Benchmark for colquiriite LiCaAlF6

Young's modulus
- calculated, rVV10: 96.2 GPa
- calculated, vdW-DF-cx: 95 GPa
- calculated, PBEsol: 94.3 GPa
- calculated, LDA: 104 GPa
- calculated, revPBE: 83 GPa
- calculated, MS2: 98.2 GPa
- calculated, RPBE: 82 GPa
- calculated, r2SCAN: 100 GPa
- calculated, B3LYP: 95.5 GPa
- calculated, revPBE+D3: 92.2 GPa
- calculated, PBE: 89.8 GPa
- calculated, r²SCAN0: 104 GPa
- calculated, HSE06: 96.7 GPa
- calculated, PBE0: 96.8 GPa
- lab: 96 GPa
- lab: 110 GPa (single crystal)

Band gap
- calculated, PBE0: 10.89 eV
- calculated, PBE: 7.65 eV
- calculated, PBE+D3(BJ): 7.60 eV
- calculated, LDA: 7.30 eV
- calculated, optB86b-vdW: 7.89 eV
- calculated, PBE0@PBE: 10.66 eV
- calculated, revPBE: 7.68 eV
- calculated, vdW-DF3-opt2: 7.76 eV
- calculated, LAK: 8.59 eV
- calculated, PBEsol: 7.77 eV
- calculated, HSE06: 10.22 eV
- calculated, r²SCANh: 9.92 eV
- calculated, vdW-DF: 7.60 eV
- calculated, r2SCAN: 8.81 eV
- lab: 11.07 eV (optical gap, VUV absorption edge at 112 nm)
- lab: 12.65 eV (single crystal, synchrotron VUV reflection and luminescence excitation spectra)
- lab: 10.7 eV (optical gap, optical absorption edge)